DFT results

At the PBEsol level, a neutral Si vacancy (site 2 of 6) in Si6Ge5Sn [P3m1] (36-atom cell) (remark: doubtful) shows a net spin moment of the cell of 0.210 μB and a largest spin moment on one atom of 0.072 μB.
According to PBE, the (001) facet of B20-type MnGe (4.8 Å thick film) has a density of states within about 0.2 eV of the Fermi level of 0.720 states/eV per atom, a spin polarisation near the Fermi level of -22.26 % and a largest spin moment on one atom of 2.885 μB.
According to PBEsol, YSc$_{2}$N$_{3}$ (yttrium scandium nitride) [Immm] has a volume of 12.2 Å³/atom.
At the PBEsol level, a neutral Mg vacancy defect in ilmenite-type MgGeO$_{3}$ [R$\bar{3}$] (40 atoms/cell) shows a net spin moment of the cell of 2 μB and a largest spin moment on one atom of 0.243 μB.
According to PBEsol, ordered TlSe$_{0.75}$S$_{0.25}$ [Fmm2] has a highest zone-centre vibration of the computed cell of 254.7 cm⁻¹ and an energy of mixing from TlSe and TlS in the I4/mcm structure of 2.865 meV/atom.
At the PBEsol level, Li$_{6}$TaNb$_{2}$O$_{6}$ (lithium tantalum niobium oxide) [P$\bar{3}$1m] shows a volume of 8.9 Å³/atom.
According to PBE, the (100) facet of RbLiS (rubidium lithium sulfide) [P4/nmm] (6.5 Å thick film) (remark: doubtful: it includes the strain energy of another functional's geometry) has a surface energy of 0.42 J/m2.
According to PBEsol, CsW$_{3}$O$_{9}$ (cesium tungsten oxide) [P6/mmm] has a lattice constant a of 7.423 Å and a lattice constant c of 3.826 Å.
According to revPBE+D3(BJ), a freestanding sheet of BiSbSeTe$_{2}$ [R3m] (2-layer) (remark: doubtful) has an electron affinity of 4.27 eV.
At the PBEsol level, the (110) facet of Co-Ni-Cu compound CoNi$_{2}$Cu$_{2}$ [I4/mmm] (6.9 Å thick film) shows a mean distance to the nearest neighbour of 2.389 Å, a distance between the film's outermost nuclei of 5.240 Å and a shortest distance between two atoms of 2.301 Å.
At the PBEsol level, Tl$_{2}$SnCl$_{6}$ (thallium tin chloride) [I4/mmm] shows a volume of 26.8 Å³/atom. As measured, Tl2SnCl6 (Fm-3m) has a volume of 27.53 Å³/atom (diffraction).
According to PET-OMat-S (machine-learned potential), the (100) facet of Ag-Ni-Sn compound Ag$_{2}$NiSn [Pmn2$_{1}$] (4.6 Å thick film) has a surface energy of 0.66 J/m2.
According to PBEsol, a neutral Al vacancy defect (site 3 of 3) in Ga-Al compound GaAl$_{5}$ [C2/m] (36 atoms/cell) has a density of states within about 0.4 eV of the Fermi level of 0.401 states/eV per atom.
At the PBEsol level, Cl replacing O (site 1 of 4) in ordered Hf$_{0.5}$Ti$_{0.5}$O$_{2}$ [Pmn2$_{1}$] (substitution level 1/16) shows a lattice constant a of 3.815 Å, a lattice constant b of 6.031 Å, a lattice constant c of 9.481 Å, a mean distance from the doped site to its 3 nearest neighbours of 2.673 Å and a change in volume per atom of -1.937 %.
According to PET-OMAD-S (machine-learned potential), the Au-Cu-Sn compound AuCu$_{2}$Sn [Ama2] has a shear modulus (Hill average) of 27.63 GPa, a Young's modulus (Hill average) of 76.40 GPa, a Poisson's ratio (Hill average) of 0.383, a longitudinal speed of sound in a polycrystal of 3.519 km/s, a transverse speed of sound in a polycrystal of 1.534 km/s and an elastic Debye temperature of 206.2 K.
According to PBE, the (110) surface of Li3Mg2 [C2/m] (9.1 Å film) (remark: doubtful) has a density of states within about 0.2 eV of the Fermi level of 0.553 states/eV per atom.
According to LDA, a freestanding sheet of BiInTe$_{3}$ (bismuth indium telluride) [C2/m] (1 monolayer) has a computed band gap of 0.00 eV.
At the PET-MAD-S 1.6 (machine-learned potential) level, the (010) facet of HfZr$_{2}$CN$_{2}$ [Imm2] (9.2 Å thick film) shows a surface energy of 1.58 J/m2.
At the MACE-MPA-0 (machine-learned potential) level, ferroelectric LiNbO$_{3}$ shows a bulk modulus of 94 GPa. In the lab, it shows a bulk modulus of 112 GPa.
According to LDA, a thin (10$\bar{1}$0)-oriented layer of Pt-Cu-Sn compound PtCuSn$_{2}$ (thickness ≈ 11 Å, Ge substituted for the outermost Sn) has a density of states within about 0.2 eV of the Fermi level of 0.501 states/eV per atom.
According to PBE, the (100) surface of SnSiO4 [P-421m] (4.5 Å film) has a surface energy of 0.25 J/m2.
According to PBE, Ni3TeO6 [R3] has a largest spin moment on one atom of 1.511 μB. When it is measured, the ordered moment is 1.93 μB (for Ni, taken as equal on the three Ni sites, at 1.5 K, by neutron diffraction, on a powder).
According to PBEsol, a thin (001)-oriented layer of NiSi (nickel silicide) (approximately 11 Å thick) has a lattice constant a of 3.352 Å, a lattice constant b of 5.117 Å, a mean distance to the nearest neighbour of 2.260 Å and a height between the outermost atoms of 9.571 Å.
At the optB88-vdW level, Zn replacing Fe (site 3 of 4) in Fe-Ni compound Fe$_{5}$Ni$_{3}$ [C222] (biaxially strained by +2% in the (001) plane ({110} in cubic notation), 10% replaced by zinc) shows a density of states within about 0.4 eV of the Fermi level of 0.948 states/eV per atom, a spin polarisation near the Fermi level of -45.55 %, a net spin moment of the cell of 26.22 μB and a largest spin moment on one atom of 2.538 μB.
At the PBE level, C replacing B in Mn$_{2}$AlB$_{2}$ MAB phase (substitution level 1/10) shows a lattice constant a of 2.865 Å, a lattice constant b of 11.17 Å, a lattice constant c of 2.837 Å, a mean distance from the doped site to its 2 nearest neighbours of 1.682 Å and a change in volume per atom of 0.196 %.
At the PET-MAD-S 1.6 (machine-learned potential) level, Ir3TeSe5 [Cm] shows a transverse speed of sound in a polycrystal of 2.190 km/s and an elastic Debye temperature of 265.3 K.
At the r2SCAN level, L12 Pd$_{3}$Fe shows a density of states within about 0.2 eV of the Fermi level of 0.608 states/eV per atom, a mean Fermi velocity of 3.934 10⁵ m/s, a spin polarisation near the Fermi level of -47.99 % and a largest spin moment on one atom of 3.480 μB. Experimentally, it has an ordered moment of 2.7 μB (Cu3Au type, for Fe).
At the CHGNet 0.3.0 (machine-learned potential) level, WAs$_{2}$ (tungsten arsenide) [C2/m] shows a volume of 17.5 Å³/atom.
According to WC, the (11$\bar{2}$0) facet of In$_{3}$NPSb [P3m1] (6.1 Å thick film) has an electron affinity of 4.44 eV.
According to PBEsol, neutral interstitial H in B2 LiHg (mercury-rich, 32 atoms/cell) has a formation energy of 0.45 eV.
At the PBE level, GaTe (gallium telluride) [P$\bar{3}$m1] shows a lattice constant a of 4.096 Å and a lattice constant c of 7.194 Å.
At the PBEsol level, Ge replacing As in Ga$_{4}$As$_{3}$N [P$\bar{4}$3m] (substitution level 1/12) shows a lattice constant a of 5.374 Å, a mean distance from the doped site to its 4 nearest neighbours of 2.441 Å and a change in volume per atom of 0.144 %.